DFT results

When orthorhombic WSn$_3$O$_8$ (space group #47) is calculated with PBEsol, the lattice parameter a is 3.174 Å, the cell parameter along the b axis is 6.755 Å and the lattice parameter c is 6.855 Å.
We ran r2SCAN on Cd substituting for Ga (site 2 of 2) in In2Ga2AlSb5 (space group C2) (1 in 6) and found that its lattice parameter a is 6.329 Å, its cell parameter along the b axis is 31.79 Å, its lattice parameter c is 4.467 Å, its average distance from the impurity site to the 4 nearest atoms is 2.796 Å and its lattice volume change on a per-atom basis is 0.987 %.
When orthorhombic Sc$_3$InAlN$_5$ (space group #44) is calculated with PBE, the lattice parameter a is 3.154 Å, the cell parameter along the b axis is 4.525 Å and the lattice parameter c is 15.82 Å.
When tetragonal Fe$_2$CoNi (space group #123) is calculated with PBEsol, the lattice parameter a is 2.861 Å, the lattice parameter c is 5.368 Å, the mass density is 8.665 g/cc, the ⟨d$_{NN}$⟩ is 2.426 Å and the minimum interatomic distance is 2.425 Å.
When Si substituting for Al (site 1 of 3) in InAl3N4 (space group P3m1) (8.33% Si) is calculated with PBE, the lattice parameter a is 3.213 Å, the lattice parameter c is 10.66 Å, the average distance from the impurity site to the 4 nearest atoms is 1.817 Å and the lattice volume change on a per-atom basis is 0.105 %.
When trigonal ordered GaAs$_{0.5}$Sb$_{0.5}$ (space group #156) is calculated with PBE, the lattice parameter a is 4.222 Å, the lattice parameter c is 6.961 Å, the mass density is 5.193 g/cc, the ⟨d$_{NN}$⟩ is 2.547 Å and the minimum interatomic distance is 2.500 Å.
When monoclinic MnVSi$_2$ (space group #4) is calculated with PBEsol, the lattice parameter a is 4.588 Å, the cell parameter along the b axis is 4.601 Å, the lattice parameter c is 4.589 Å, the mass density is 5.557 g/cc, the ⟨d$_{NN}$⟩ is 2.318 Å and the β (conventional cell) is 91.32 deg.
We ran PBEsol on substitutional nitrogen on the oxygen site (N$_\text{O}$) in tetragonal BaSrNb$_2$O$_6$ (space group #139) (1 of 18 replaced) and found that its lattice parameter a is 5.727 Å, its lattice parameter c is 8.121 Å, its average distance from the impurity site to the 2 nearest atoms is 1.958 Å and its lattice volume change on a per-atom basis is 0.172 %.
We ran PBEsol on substitutional tin on the bismuth site (Sn$_\text{Bi}$) in trigonal SrMg$_2$Bi$_2$ (space group #164) (with 25% tin) and found that its lattice parameter a is 4.753 Å, its lattice parameter c is 7.951 Å, its average distance from the impurity site to the 4 nearest atoms is 2.912 Å and its lattice volume change on a per-atom basis is -0.828 %.
We ran r2SCAN on substitutional indium on the cadmium site (In$_\text{Cd}$) (site 2 of 2) in monoclinic Mg$_2$Cd$_2$ZnHgTe$_6$ (space group #5) (with 16.7% indium) and found that its lattice parameter a is 6.490 Å, its cell parameter along the b axis is 19.31 Å, its lattice parameter c is 6.499 Å, its average distance from the impurity site to the 4 nearest atoms is 2.885 Å and its lattice volume change on a per-atom basis is 0.989 %.
When trigonal ordered Hg$_{0.5}$Zn$_{0.5}$S (space group #156) is calculated with PBEsol, the lattice parameter a is 3.948 Å, the lattice parameter c is 6.579 Å, the mass density is 6.172 g/cc, the ⟨d$_{NN}$⟩ is 2.378 Å and the minimum interatomic distance is 2.311 Å.
We ran PBEsol on substitutional antimony on the lead site (Sb$_\text{Pb}$) (site 2 of 2) in tetragonal Pb$_3$SnTe$_4$ (space group #123) (1 of 12 replaced) and found that its lattice parameter a is 4.509 Å, its lattice parameter c is 12.77 Å, its average distance from the impurity site to the 6 nearest atoms is 3.127 Å and its lattice volume change on a per-atom basis is -0.663 %.
We ran PBEsol on rhombohedral PtCoO$_2$ (space group #166) and found that its lattice parameter a is 2.808 Å, its mass density is 11.77 g/cc, its ⟨d$_{NN}$⟩ is 1.913 Å and its average nearest-neighbor distance around Pt (CN = 2) is 1.990 Å. As measured, it has a = 2.82, c = 17.8 Å (delafossite).
We ran PBE on orthorhombic ZrTa$_2$C$_3$ (space group #47) and found that its lattice parameter a is 3.215 Å, its cell parameter along the b axis is 4.548 Å and its lattice parameter c is 9.647 Å.
When rhombohedral ScTaC$_2$ (space group #166) is calculated with PBEsol, the lattice parameter a is 3.171 Å and the lattice parameter c is 15.77 Å.
When triclinic BiSbSeTe$_2$ (space group #1) is calculated with PBE+D3(BJ), the lattice parameter a is 4.246 Å, the cell parameter along the b axis is 7.355 Å and the lattice parameter c is 10.22 Å.
We ran PBEsol on substitutional aluminum on the cadmium site (Al$_\text{Cd}$) (next to 1 S and 3 Te) in trigonal ordered CdS$_{0.5}$Te$_{0.5}$ (space group #156) (with 5.56% aluminum) and found that its lattice parameter a is 4.345 Å, its lattice parameter c is 7.089 Å, its average distance from the impurity site to the 4 nearest atoms is 2.534 Å and its lattice volume change on a per-atom basis is -0.160 %.
We ran PBE on orthorhombic MnFe$_3$ (space group #65) and found that its lattice parameter a is 2.806 Å, its cell parameter along the b axis is 3.990 Å, its lattice parameter c is 8.044 Å, its mass density is 8.204 g/cc, its ⟨d$_{NN}$⟩ is 2.439 Å and its minimum interatomic distance is 2.439 Å.
We ran PBEsol on Cl substituting for Te (next to 4 Mg) in MgCdHgTe3 (space group P3m1) (1 in 24) and found that its lattice parameter a is 4.586 Å, its lattice parameter c is 22.27 Å, its average distance from the impurity site to the 4 nearest atoms is 2.982 Å and its lattice volume change on a per-atom basis is -1.006 %.
When substitutional zinc on the gallium site (Zn$_\text{Ga}$) in rhombohedral GaBP$_2$ (space group #160) (in-plane biaxial strain of +1%, (0001) orientation (pseudocubic {111}), 1-in-7 substitution) is calculated with PBE, the lattice parameter a is 3.581 Å, the lattice parameter c is 17.75 Å, the average distance from the impurity site to the 4 nearest atoms is 2.290 Å and the lattice volume change on a per-atom basis is 0.443 %.
When substitutional tantalum on the hafnium site (Ta$_\text{Hf}$) (site 3 of 3) in trigonal Hf$_3$S$_5$Se (space group #156) (1 of 12 replaced) is calculated with r²SCAN+D3(BJ), the lattice parameter a is 3.617 Å, the lattice parameter c is 17.78 Å, the average distance from the impurity site to the 6 nearest atoms is 2.544 Å and the lattice volume change on a per-atom basis is -1.207 %.
We ran PBE+D3(BJ) on orthorhombic LuLaTe$_6$ (space group #38) and found that its lattice parameter a is 4.317 Å, its cell parameter along the b axis is 4.314 Å, its lattice parameter c is 25.53 Å, its mass density is 7.540 g/cc, its ⟨d$_{NN}$⟩ is 3.107 Å and its mean interlayer distance is 12.77 Å.
We ran PBEsol on substitutional germanium on the antimony site (Ge$_\text{Sb}$) (4-fold site) in clinocervantite (antimony tetroxide) (1 of 12 replaced) and found that its lattice parameter a is 12.04 Å, its cell parameter along the b axis is 4.869 Å, its lattice parameter c is 5.392 Å, its average distance from the impurity site to the 4 nearest atoms is 1.942 Å and its lattice volume change on a per-atom basis is -0.294 %.
When C15 CaNi2 (space group Fd-3m) is calculated with PBEsol, the lattice parameter a is 7.073 Å. Experimentally, CaNi2 (Fd-3m) has a = 7.251 Å (cubic Laves phase, powder, X-ray diffraction).
When rhombohedral C (carbon) (space group #166) is calculated with rev-vdW-DF2, the lattice parameter a is 2.465 Å, the lattice parameter c is 20.55 Å, the mass density is 2.213 g/cc, the ⟨d$_{NN}$⟩ is 1.423 Å and the mean interlayer distance is 3.424 Å. In the lab, C (phase not stated) shows a density of 3.5 g/cm³ (293 K, higher of two allotrope values).
We ran PBEsol on orthorhombic Hf$_2$TiC$_3$ (space group #71) and found that its lattice parameter a is 3.193 Å, its cell parameter along the b axis is 4.524 Å, its lattice parameter c is 9.567 Å, its mass density is 10.60 g/cc, its ⟨d$_{NN}$⟩ is 2.235 Å and its minimum interatomic distance is 2.217 Å.
When substitutional beryllium on the boron site (Be$_\text{B}$) in trigonal InBNSb (space group #156) (1 of 9 replaced) is calculated with PBEsol, the lattice parameter a is 3.602 Å, the lattice parameter c is 6.139 Å, the mean separation between the doped site and its nearest neighbour (NN) is 1.627 Å and the lattice volume change on a per-atom basis is 0.609 %.
We ran PBEsol on rhombohedral AgCoO$_2$ (silver cobalt oxide) (space group #166) and found that its lattice parameter a is 2.843 Å, its lattice parameter c is 18.37 Å, its mass density is 7.704 g/cc, its ⟨d$_{NN}$⟩ is 1.950 Å and its minimum interatomic distance is 1.894 Å. In experiments on it, a = 2.873, c = 18.336 Å (3-layer polytype, powder).
When Zr substituting for Hf in HfMoN2 (space group P3m1) (1 in 9) is calculated with PBEsol, the lattice parameter a is 2.976 Å, the lattice parameter c is 5.503 Å, the average distance from the impurity site to the 6 nearest atoms is 2.275 Å and the lattice volume change on a per-atom basis is 0.186 %.
When substitutional zinc on the platinum site (Zn$_\text{Pt}$) in orthorhombic Fe$_4$PtNi$_3$ (space group #65) (1 of 4 replaced) is calculated with PBE, the lattice parameter a is 5.105 Å, the cell parameter along the b axis is 7.326 Å, the lattice parameter c is 5.115 Å, the average distance from the impurity site to the 12 nearest atoms is 2.560 Å and the lattice volume change on a per-atom basis is -0.867 %.
When substitutional aluminum on the silicon site (Al$_\text{Si}$) in orthorhombic SiC (silicon carbide) (space group #44) (-3% biaxial strain in the (110) plane, 1/16 doping) is calculated with PBEsol, the lattice parameter a is 2.990 Å, the cell parameter along the b axis is 3.140 Å, the lattice parameter c is 4.228 Å, the average distance from the impurity site to the 4 nearest atoms is 1.949 Å and the lattice volume change on a per-atom basis is 0.743 %.
When substitutional germanium on the aluminum site (Ge$_\text{Al}$) (14-fold site) in monoclinic IrCu$_2$Al$_3$ (space group #12) (1 of 12 replaced) is calculated with PBEsol, the lattice parameter a is 4.253 Å, the cell parameter along the b axis is 12.51 Å, the lattice parameter c is 2.969 Å, the average distance from the impurity site to the 14 nearest atoms is 2.770 Å and the lattice volume change on a per-atom basis is 0.702 %.